{"compound": "CoRuSc₄", "space_group": "I422", "system": "pressurized to 4 GPa", "method": "PBEsol", "single-crystal elastic constant C33 [GPa]": 190.1, "single-crystal elastic constant C44 [GPa]": 13.46, "isotropic Poisson ratio (VRH)": 0.386, "vL (polycrystal) [km/s]": 5.347, "vt (polycrystal) [km/s]": 2.308, "Debye temperature ΘD from the average sound velocity [K]": 296.9}
{"compound": "Li₃Cu₂Au₄", "space_group": "C2/m", "method": "PET-OMat-S (machine-learned potential)", "formation enthalpy [eV atom⁻¹]": -0.35}
{"compound": "C₆H₂F₄ (tetrafluorobenzene)", "space_group": "P2₁/c", "method": "HSE06+D3(BJ)", "computed lowest direct bandgap [eV]": 5.315}
{"compound": "V₂U", "space_group": "Fd3̄m", "method": "r2SCAN", "cell length a [Å]": 7.265, "theoretical density [g/cm3]": 11.77, "average nearest-neighbor distance ⟨dNN⟩ [Å]": 2.716, "minimum distance from U to its nearest neighbors [Å]": 3.012, "maximum first-shell bond length around uranium [Å]": 3.146}
{"compound": "IrRuMoO₆", "space_group": "P3m1", "system": "(0001)-plane biaxial strain: -1.2%", "method": "PBEsol", "D(E) averaged from about 0.2 eV below to about 0.2 eV above EF [states/eV per atom]": 0.352, "spin polarization ratio near the Fermi energy [%]": -11.93, "maximum local spin moment [μB]": 1.081, "strain energy [meV per atom]": 4.893, "average of the two in-plane principal stresses (tension taken as positive) [GPa]": -5.978}
{"compound": "C₆H₁₂N₂S₄", "space_group": "P1̄", "method": "HSE06+D3(BJ)", "computed band gap Eg [eV]": 1.34}
{"compound": "TlCoRhTi", "space_group": "I4̄m2", "method": "HISS", "D(E) averaged from about 0.4 eV below to about 0.4 eV above EF [states/eV per atom]": 0.277, "maximum local spin moment [μB]": 1.833}
{"compound": "Cd₂Sn₂SeTe₃", "space_group": "I4/mmm", "method": "PBEsol", "formation enthalpy [eV atom⁻¹]": -0.31}
{"compound": "Sb4Te3", "space_group": "R-3m", "system": "+5.4% shear strain between [11-20] and [0001]", "method": "LDA", "strain energy [meV per atom]": 12.83, "τ [GPa]": 2.465}
{"compound": "LuAgSSe", "space_group": "C2/m", "method": "PBEsol", "avg. NN distance at the Ag site (5 neighbors) [Å]": 2.662}
{"compound": "ferruccite (sodium fluoborate)", "method": "r2SCAN", "computed lowest direct bandgap [eV]": 9.479}
{"compound": "Ga₂SeS", "space_group": "R3m", "system": "(0001) in-plane biaxial strain of +2%, no out-of-plane cell relaxation", "method": "HSE06@PBE", "computed lowest direct bandgap [eV]": 1.644}
{"compound": "Co7Pt", "space_group": "P-6m2", "method": "BEEF-vdW", "D(E) averaged from about 0.2 eV below to about 0.2 eV above EF [states/eV per atom]": 0.857, "spin polarization ratio near the Fermi energy [%]": -65.41, "maximum local spin moment [μB]": 1.697}
{"compound": "FeRuSrO₆", "space_group": "P3̄1c", "system": "(0001) in-plane biaxial strain of -4.5%, no out-of-plane cell relaxation", "method": "PBEsol", "remark": "doubtful", "total magnetic moment per atom [μB/atom]": 0.00}
{"compound": "Ta4VMn5", "space_group": "P4/mmm", "method": "r2SCAN", "computed band gap Eg [eV]": 0.00}
{"compound": "B2 MnNi", "space_group": "Pm3̄m", "system": "(001)-plane biaxial strain: +0.5%", "method": "PBEsol", "cell volume per atom [Å³ per atom]": 11.8, "lab value": "unstrained MnNi (Pm-3m): volume 13.23 Å³/atom (diffraction)"}
{"compound": "Cd₆S₂Se₃Te", "space_group": "Cm", "system": "(001)-plane biaxial strain: -1.6%", "method": "LDA", "strain energy [meV per atom]": 2.864, "average of the two in-plane principal stresses (tension taken as positive) [GPa]": -1.051}
{"compound": "K2NiF4-type calcium orthosilicate", "method": "rigid-ion Morse (force field)", "isotropic shear modulus μ (Hill approximation) [GPa]": 78.78, "Young's modulus (Voigt–Reuss–Hill average) [GPa]": 205.6, "single-crystal elastic constant C11 [GPa]": 239.4, "single-crystal elastic constant C12 [GPa]": 134.8, "single-crystal elastic constant C13 [GPa]": 143.8, "single-crystal elastic constant C33 [GPa]": 260.8, "lab value": "Ca2SiO4 (phase not stated): Young's modulus 140 GPa"}
{"compound": "A15 SnTa₃", "system": "pressurized to 6 GPa", "method": "r2SCAN", "cell volume per atom [Å³ per atom]": 18.1, "lab value": "SnTa3 (Pm-3n) at ambient pressure: volume 18.36 Å³/atom (diffraction)"}
{"compound": "AlInScAg", "space_group": "Pmmm", "system": "[010] axis strained uniaxially by -0.75%", "method": "PBEsol", "computed band gap Eg [eV]": 0.00}
{"compound": "In₂Au₃", "space_group": "Fddd", "method": "r2SCAN", "theoretical density [g/cm3]": 12.76, "average nearest-neighbor distance ⟨dNN⟩ [Å]": 2.790, "cell length a [Å]": 4.021, "b [Å]": 9.616, "c [Å]": 22.09, "minimum nearest-neighbour distance for Au [Å]": 2.764}
{"compound": "ScInS2", "space_group": "R3m", "method": "SevenNet-l3i5 (machine-learned potential)", "lowest optical phonon frequency at Γ (imaginary shown as negative) [1/cm]": 22.47}
{"compound": "SnS₂ (stannic sulfide)", "space_group": "R3̄m", "system": "[11̄00] axis strained uniaxially by +1.2%", "method": "rev-vdW-DF2", "strain energy [meV per atom]": 1.058, "σ (uniaxial, tension positive) [GPa]": 1.266}
{"compound": "B1 thallous chloride", "system": "(110)-plane biaxial strain: -1%", "method": "AM05", "cell volume per atom [Å³ per atom]": 33.0, "lab value": "unstrained TlCl (Pm-3m): volume 29.68 Å³/atom (diffraction)"}